Calculated properties

When BaCa$_2$ZnSnSiO$_8$ [P3, no. 143] is calculated with rigid-ion Morse (force field), the volume per atom is 13.6 Å3/atom.

When Cu$_2$ZnSiS$_2$Se$_2$ [Fmm2, no. 42] (at 8 gigapascals) is calculated with PET-OMAD-S (machine-learned potential), the volume per atom is 17.6 Å3/atom.

We ran PBEsol on Fe$_2$Co$_5$Ni [I4/mmm, no. 139] and found that its volume per atom is 10.6 Å3/atom.

When Li$_2$RuO$_3$ [C2/m, no. 12] is calculated with r2SCAN, the calculated band gap E$_g$ is 0.00 eV. Experimentally, Li2RuO3 (monoclinic dimerized honeycomb (valence bond crystal), P21/m) has a band gap of 0.11 eV (single crystal, 300 K, infrared reflectance with Tauc-Lorentz fit).

When IrCoAl2 [P4/mmm] is calculated with PBEsol+DMFT, the largest local d moment surviving at long times in the paramagnet is 0.223 μ_B, the largest equal-time local magnetic moment of any d shell is 1.337 μ_B and the mass enhancement m*/m is 1.443.

We ran r2SCAN on Hf$_2$TiO$_5$ [Cmc2$_1$, no. 36] (at 2 gigapascals) and found that its cell parameter a is 3.959 Å, its unit cell dimension b is 10.46 Å, its c-axis length is 10.42 Å, its mass per unit volume is 7.463 g/cm³, its mean nearest-neighbour (NN) spacing is 2.043 Å and its minimum first-shell distance around Hf is 1.997 Å.

When ZrSn4S4Se6 [P3m1] is calculated with rSCAN, the calculated band gap E$_g$ is 0.77 eV.

We ran TM on MgNi$_2$B$_2$ [I4/mmm, no. 139] and found that its density of states within about 0.2 eV of the Fermi energy is 0.539 states/eV per atom.

We ran MACE-MPA-0 (machine-learned potential) on Cu$_2$HgGeSTe$_3$ [Cm, no. 8] and found that its ΔH$_f$ is -0.18 eV atom⁻¹.

We ran PET-OMat-S (machine-learned potential) on Ni4RhAl5 [P4/mmm] and found that its single-crystal elastic constant C44 is 115.7 GPa, its ν$_{VRH}$ is 0.295, its polycrystalline longitudinal sound velocity is 6.481 km s⁻¹, its transverse acoustic velocity v$_T$ in polycrystalline form is 3.492 km s⁻¹ and its elastic-constant Debye temperature T$_D$ is 502.2 K.

We ran SevenNet-l3i5+D3(BJ) (machine-learned potential) on Ca$_6$SO$_2$Cl$_6$ [P$\bar{3}$1m, no. 162] and found that its ΔH$_f$ is -2.56 eV atom⁻¹.

We ran GFN1-xTB (tight binding) on Nb$_{15}$V [Cmmm, no. 65] and found that its volume per atom is 18.4 Å3/atom.